First-principles data

| Compound | Space group | System | Method | Remark | Result | experiment |
|---|---|---|---|---|---|---|
| NbGe2Sb | P3m1 | in the unit cell of VGe2Sb | rev-vdW-DF2 | - | density of electronic states g(E) within roughly 0.4 eV on either side of the Fermi level 0.589 states/eV per atom | - |
| WSTe | R3m | - | PBE+D3(BJ) | - | density 9.555 g/cc; mean NN distance 2.526 Å; length of lattice vector a 3.270 Å; c-axis lattice parameter 19.34 Å; average of the 3 shortest interatomic distances from the W site 2.408 Å | - |
| InGa4N5 | I-4 | - | PBEsol | - | C13 139.7 GPa; C33 248.2 GPa; C44 133.6 GPa; Hill-averaged Poisson ratio 0.276; estimated Vickers hardness (empirical correlation) 13.94 GPa; polycrystalline P-wave velocity 6.847 km s⁻¹ | - |
| NbWO5 | Amm2 | - | PBEsol | doubtful | density of electronic states g(E) within roughly 0.4 eV on either side of the Fermi level 0.356 states/eV per atom | - |
| Ta3Nb5 | Pmmm | - | PBEsol | - | E_f 0.00 eV per atom | - |
| NiAs-type palladium monotelluride | - | - | PBE | - | frequency of the lowest Γ-point optical mode (negative values denote imaginary frequencies) 79.16 cm⁻¹ | - |
| orthorhombic nickel monogermanide | Pnma | biaxial ε_∥ = -1%, (001) plane | PBEsol | - | longest Ge bond length in the first coordination shell 2.490 Å; (001) out-of-plane strain 1.346 % | - |
| ZrNiSi2 | Pmn21 | biaxial ε_∥ = -1%, (001) plane | MACE-MPA-0 (machine-learned potential) | - | cell volume per atom 14.2 Å3/atom | - |
| PbC7 | P-6m2 | - | PBE+D3(BJ) | - | density 4.673 g/cc; mean NN distance 1.719 Å; length of lattice vector a 2.977 Å; c-axis lattice parameter 13.49 Å; average of the 3 shortest interatomic distances from the Pb site 1.719 Å | - |
| IrCuAl6 | P-6m2 | at 2.5 gigapascals | RPBE | - | density of electronic states g(E) within roughly 0.2 eV on either side of the Fermi level 0.336 states/eV per atom | - |
| VW2Ge3Si3 | I4mm | - | optB88-vdW | - | cell volume per atom 14.5 Å3/atom | - |
| MgZnCl4 | C2/m | +0.8% biaxial strain in the (100) plane | MACE-MPA-0+D3(BJ) (machine-learned potential) | without LO-TO splitting | highest Γ-point phonon frequency 301 cm⁻¹ | - |
| BiFeO3 (bismuth iron oxide) | R3m | - | PBE | - | cell volume per atom 13.3 Å3/atom | BiFeO3 (R3c): volume = 12.36 Å³/atom (296 K, diffraction) |
| Zr2Al3C4 | P63/mmc | biaxial ε_∥ = +1%, (11-20) plane | PBE | - | density of electronic states g(E) within roughly 0.4 eV on either side of the Fermi level 0.114 states/eV per atom; ΔE vs. the undeformed cell 2.958 meV per atom; avg. in-plane stress (+ = tension) 3.942 GPa | - |
| Ba3Pb3Nb4S16 | C2/m | - | r2SCAN+rVV10 | - | computed direct gap E_g,dir 1.849 eV | - |
| Be5Zn | P6/mmm | - | vdW-DF-cx | doubtful: the result may have an error that comes from the set-up or the analysis | isotropic shear modulus μ (Hill approximation) 145.9 GPa; Hill Young's modulus E_H 344.6 GPa; C11 299.9 GPa; C12 91.94 GPa; C13 106.3 GPa; C33 436.9 GPa | - |
| BaSrW2O8 | I-4 | biaxial ε_∥ = +1.5%, (001) plane | LDA | - | ΔE vs. the undeformed cell 2.901 meV per atom; avg. in-plane stress (+ = tension) 2.023 GPa | - |
| LaBiAl2O6 | R32 | - | LDA | - | directionally averaged hole effective mass (harmonic mean) 1.657 mₑ | - |
| Ge3Si3N8 | Imm2 | biaxial ε_∥ = -1.5%, (001) plane | LDA | - | length of lattice vector a 5.510 Å; unit-cell parameter b 5.534 Å; c-axis lattice parameter 8.027 Å; density 5.620 g/cc; mean NN distance 1.831 Å; minimum distance from Ge to its nearest neighbors 1.829 Å | - |
| GeSc4Te7 | P-3m1 | - | rev-vdW-DF2 | - | density 5.433 g/cc; mean NN distance 2.888 Å; length of lattice vector a 4.128 Å; c-axis lattice parameter 23.73 Å; average of the 6 shortest interatomic distances from the Sc site 2.942 Å | - |
| Hf3TiS8 | Pmm2 | - | PBE | without LO-TO splitting | highest Γ-point phonon frequency 382 cm⁻¹ | - |
| Li7Au2N3 | R-3m | - | PBE+D3 | - | cell volume per atom 11.4 Å3/atom | - |
| CrFeAs2 | P-3m1 | - | optB88-vdW | - | density of electronic states g(E) within roughly 0.2 eV on either side of the Fermi level 0.589 states/eV per atom; average band velocity magnitude at E_F 3.582 10⁵ m/s; spin polarization near the Fermi level 37.69 %; maximum local spin moment 2.344 Bohr magnetons | - |
| AlInAs2 | P-3m1 | at 3 gigapascals | rVV10 | - | density of electronic states g(E) within roughly 0.2 eV on either side of the Fermi level 0.454 states/eV per atom | - |